DFT results

ZrMoN2 (space group P-3m1) by PET-MAD-S 1.6 (machine-learned potential) → volume 11.3 Å³/atom
KNbO3 (space group Amm2), +1% biaxial strain in the (100) plane by PET-OMat-S (machine-learned potential) → volume 13.9 Å³/atom; vs measured: unstrained KNbO3 (Amm2): volume 12.94 Å³/atom (diffraction)
rock-salt VC (space group Fm-3m) by optB88-vdW → volume 9.1 Å³/atom; vs measured: volume 9.14 Å³/atom (diffraction)
GdLaAg4Sn4 (space group P4mm), +2% biaxial strain in the (110) plane by SevenNet-0 (machine-learned potential) → volume 25.1 Å³/atom
PdAuIn4Sb4 (space group C222) by GGA-PBE → volume 26.3 Å³/atom
Ti$_2$Rh$_5$Ni$_2$Al$_5$ (space group P4mm, tetragonal) by SevenNet-l3i5 (machine-learned potential) → volume 13.6 Å³/atom
HfRuN$_2$ (space group P$\bar{3}$m1, trigonal) by GGA-PBE → volume 11.1 Å³/atom
V$_3$PdCu$_3$Zn (space group P4mm, tetragonal) by revPBE → volume 13.6 Å³/atom